| formula | space group | case | theory | volume per atom [Å³ per atom] | measured |
|---|---|---|---|---|---|
| WMoS₂Se₂ | P6̄m2 | biaxial ε∥ = -3%, (0001) plane | PET-OMat-S+D3(BJ) (machine-learned potential) | 17.8 | - |
| AlScO₃ | Pnma | - | DFT-PBEsol | 10.4 | volume = 9.30 Å³/atom (293 K, diffraction) |
| VSi | Fm3̄m | - | DFT (LDA) | 13.8 | - |
| GaAlSe₃ | R32 | - | WC | 20.9 | - |
| ZrTi₂Si₂Ge | Cmmm | at p = 10 GPa | PET-OMat-S (machine-learned potential) | 15.1 | - |
| Cs₂SnBr₃I₃ | R3m | - | WC | 39.2 | - |
| rammelsbergite (NiAs₂) | Pnnm | biaxial ε∥ = -0.8%, (001) plane | DFT-r2SCAN | 16.1 | unstrained NiAs2 (Pnnm): volume = 16.29 Å³/atom (diffraction) |
| Li₂Au | I4/mcm | - | DFT-PBEsol | 17.5 | - |